First-principles data

Calculations on Cu₃Ni (I4/mmm) (-1% [100] uniaxial strain) with DFT-PBEsol yield an average vF of 5.578 10⁵ m/s, an energy difference ΔE with respect to the unstrained lattice of 0.385 meV/atom and a stress along the uniaxial loading direction (positive for tension) of -1.000 GPa.
Calculations on trigonal caesium antimony bromide (+2% strain along the [11̄00] axis, no transverse cell relaxation) with DFT-PBE (remark: without LO-TO splitting) yield a highest Γ-point phonon frequency of 197 1/cm. In the lab, unstrained Cs3Sb2Br9 (layered vacancy-ordered perovskite, P-3m1) shows a highest zone-centre phonon of 210 cm⁻¹ (powder, 300 K, Raman spectroscopy).